Simulation summary

Crystal  Space group  Case  Method  Remark  Result  experiment
K5Ba2Sb3  -  (100)-oriented slab, thickness: approx. 9 Å, indexing: ordered cell, substitution: Na for outermost K  r²SCAN  -  ionization energy 2.66 eV  -
InGaAs2  P3m1  (11-20) surface, 6.3 Å film  PBE  -  calculated bandgap energy 0.88 eV  bulk Ga0.5In0.5As (alloy, F-43m): band gap 0.81 eV
CoSn2  -  (101) film, about 8 Å thick, with Bi for the outermost Sn  r²SCAN  -  work function φ 4.05 eV  -
monoclinic Sn3S2Se4  Cm, monoclinic  2D form, 1 ML  PBE+D3(BJ)  -  energy of cleavage 0.35 J m⁻²  -
tetragonal TiNbCuAl5  P4/mmm, tetragonal  Hf_Nb, 1 of 4 replaced  r²SCAN  -  density of states N(E) averaged over approximately EF ± 0.4 eV 0.640 states/eV per atom  -
Hf2ZrS3Se3  Cm  sheet, 1 layer  LDA  -  calculated direct gap Eg,dir 0.598 eV  -
tungsten(IV) sulfide (WS2)  -  V_S^{×} in a sheet, 36-atom host supercell, W-rich regime  PET-OMat-S (machine-learned potential)  -  ΔEf 1.75 eV  -
trigonal MgZnSSe (11-20)  P3m1, trigonal  6.1-Å-thick slab  PBE  -  average nearest-neighbor distance 2.379 Å; z_max − z_min of the slab's atomic positions 4.535 Å; minimum nearest-neighbour distance 2.287 Å  -
cubic MgCu4Sn  F-43m, cubic  H_i^{×}, supercell size: 24 atoms  LAK  -  density of states N(E) averaged over approximately EF ± 0.4 eV 0.136 states/eV per atom  -
r-boron nitride  R3m, rhombohedral  2D form, 4L  MS2  -  calculated bandgap energy 4.51 eV  BN (R3m): optical gap 6.15 eV (film, 1 layer, 4 K, deep-UV reflectance contrast)
tetragonal strontium titanium trioxide (SrTiO3)  P4/mbm, tetragonal  F_O (site 2 of 2), 1 of 18 replaced  PBEsol  -  substitution energy -0.42 eV  -
orthorhombic HfVN2 (001)  Pmmn, orthorhombic  5.1-Å-thick slab  PBE  -  E_surf 2.29 J m⁻²  -
zinc aluminate spinel  -  Ga_Zn, doped with 25% gallium  r²SCAN  doubtful  total spin moment per cell 0.375 μB; largest atomic spin magnetic moment 0.126 μB  -
tetragonal LaAu2Si2 (100)  I4/mmm, tetragonal  8.8-Å-thick slab  r²SCAN  -  calculated bandgap energy 0.00 eV  -
trigonal Au2CuSn3  P-3m1, trigonal  -  PET-OMAD-S (machine-learned potential)  -  V/N 21.0 Å3/atom  -
hexagonal TaNbN2 (11-20)  P-6m2, hexagonal  7.4-Å-thick slab  PBE  -  work function φ 4.26 eV  -
monoclinic GeSi3 (100)  C2/m, monoclinic  6.3 Å film with H-terminated surfaces  HSE06@PBE  -  EA 3.19 eV  -
orthorhombic Ta3CN2  Ama2, orthorhombic  -  PET-OMat-S (machine-learned potential)  -  E_f -0.90 eV atom⁻¹  -
cubic Al4As3P  P-43m, cubic  V_Al^{×}, supercell size: 32 atoms  r²SCAN  -  total spin moment per cell 3.001 μB; largest atomic spin magnetic moment 0.314 μB  -
InAl2P3  Imm2  (100) surface, 7.9 Å film  PBEsol  -  ionization energy 5.62 eV  -
monoclinic Mg6SbAs3  Cm, monoclinic  O_i^{×}, supercell size: 30 atoms  HSE06  -  calculated widest band gap in the vicinity of the Fermi level 1.250 eV; calculated occupied-unoccupied gap 1.250 eV  -
orthorhombic Ru3NiPt2Al6  Cmmm, orthorhombic  -  r²SCAN  -  V/N 13.3 Å3/atom  -
orthorhombic CoNiGeSi (110)  Pmm2, orthorhombic  9.0-Å-thick slab  PBEsol  -  work function φ 4.85 eV  -
BiSb  -  (11-20) film, about 9 Å thick, with Sn for the outermost Sb  PBE  -  average nearest-neighbor distance 3.036 Å; height difference Δz between the highest and lowest atoms 7.472 Å; distance from a substituted site to the nearest host atom in the film 3.038 Å  -
t-hafnium(IV) oxide  -  -  PBEsol  -  V/N 10.8 Å3/atom  HfO2 (P21/c): volume 11.53 Å³/atom (diffraction)
tetragonal Na5NiSO2  P4/mmm, tetragonal  N_i^{×}, supercell size: 36 atoms, reference: pure elements  r2SCAN+rVV10  doubtful: it includes the strain energy of another functional's geometry  ΔEf 1.23 eV  -
akimotoite (magnesium metasilicate)  R-3, rhombohedral  (0001) face, 13.7-Å-thick slab  rigid-ion Morse (force field)  -  E_surf 1.51 J m⁻²  -
orthorhombic HfTiN  Pmn21, orthorhombic  -  PET-OMat-S (machine-learned potential)  -  E_f -1.29 eV atom⁻¹  -
1T-HfSe2  P-3m1  sheet, 2 layers  r2SCAN+rVV10  -  EA 5.06 eV  -
gamma-TiCu (001)  -  11.7-Å-thick slab  LDA  -  work function φ 4.31 eV  -
monoclinic ZrSnSe4  C2/m, monoclinic  2D form, 1 ML  LDA  -  work function φ 5.97 eV  -
herzenbergite (stannous sulfide)  -  2D form, 1 ML  HSE06@PBE  -  calculated bandgap energy 2.08 eV  SnS (Pnma): optical gap 1.81 eV (film, 2 layers, 0.8 nm, optical absorbance)